First-principles data

compound	space group	functional	result	measured
tetragonal spinel Rh$_2$CuO$_4$	-	r2SCAN	net magnetization 0.15 T; Fermi-level spin polarization -94 %	-
Heusler MnRh$_2$Ge	-	r2SCAN	net magnetization 1.06 T; Fermi-level spin polarization 83 %	saturation moment per atom = 1.07 μB (L2_1)
WMnFe	R-3m	r2SCAN	net magnetization 0.17 T; Fermi-level spin polarization -11 %	-
gadolinium diiodide	No. 160	r2SCAN+rVV10	net magnetization 0.85 T	GdI2 (P63/mmc): saturation moment per atom = 2.443 μB (powder, magnetisation)
AgCdMnCl6	P-31c	r2SCAN+U	net magnetization 0.22 T; Fermi-level spin polarization 100 %	-
Pu$_3$Li$_4$AsS$_8$	No. 166	r2SCAN	net magnetization 0.53 T	-
Ni9Zn2Ga	P4/mmm	r2SCAN	net magnetization 0.34 T; Fermi-level spin polarization -62 %	-
Ga$_3$EuLaO$_7$	No. 35	r2SCAN	net magnetization 0.47 T; Fermi-level spin polarization 89 %	-
NaRb$_4$F$_6$	No. 167	r2SCAN	net magnetization 0.054 T; Fermi-level spin polarization -100 %	-
Co$_3$Ca	No. 166	r2SCAN	net magnetization 0.92 T; Fermi-level spin polarization -56 %	-
SnFe$_4$Sc	No. 216	r2SCAN	net magnetization 1.30 T; Fermi-level spin polarization -38 %	-
MoInO$_4$	No. 65	r2SCAN+U	net magnetization 0.16 T	-
Sc5Sn2Sb	I4/mcm	r2SCAN	net magnetization 0.15 T; Fermi-level spin polarization 62 %	-
Zn$_2$Rh$_2$CoFeTa$_2$	No. 115	r2SCAN	net magnetization 0.025 T; Fermi-level spin polarization 4 %	-
MgMn$_6$P$_6$O$_{24}$	No. 1	r2SCAN+U	net magnetization 0.64 T	-
PuMgO$_4$	No. 14	r2SCAN+U	net magnetization 0.30 T	-